{"compound": "MnAu3", "space_group": "Pm-3m", "method": "r2SCAN meta-GGA", "remark": "not the ground state", "bulk modulus [GPa]": 138}
{"compound": "Y4TiP5", "space_group": "I4/m", "method": "PET-OMat-S (machine-learned potential)", "volume [Å³ per atom]": 21.2}
{"compound": "Bi3AsS2Te4", "space_group": "R3m", "method": "PET-OMat-S+D3(BJ) (machine-learned potential)", "formation energy [eV per atom]": -0.20}
{"compound": "B3AlN2As2", "space_group": "Pm", "method": "TASK", "electron effective mass [electron masses]": 0.27}
{"compound": "epsilon-Cu3Sn", "space_group": "Pmmn", "system": "shear strain of +2.4% between the [100] and [010] directions", "method": "MS-B86bl", "calculated band gap [eV]": 0.00, "observed": "unstrained Cu3Sn (Cmcm): band gap = 0 eV (metallic, no gap)"}
{"compound": "La2Ir3RhGe4", "space_group": "P-4m2", "system": "under an applied pressure of 20 GPa", "method": "r2SCAN meta-GGA", "lattice constant a [Å]": 4.148, "lattice constant c [Å]": 9.838, "density [g/cm³]": 12.24, "mean distance to the nearest neighbour [Å]": 2.551, "shortest distance from Ir to its first shell of neighbours [Å]": 2.371, "longest distance from Ir to its first shell of neighbours [Å]": 2.436}
{"compound": "MgB4", "space_group": "Pnma", "system": "under biaxial strain of +2.4% in the (001) plane", "method": "DFT (PBEsol)", "volume [Å³ per atom]": 9.1, "observed": "unstrained MgB4 (Pnma): volume = 9.04 Å³/atom (diffraction)"}
{"compound": "AgInTeSe", "space_group": "Pc", "system": "P1-ordered, unlike-pair fraction 50%", "method": "MACE-MPA-0 (machine-learned potential)", "volume [Å³ per atom]": 32.1}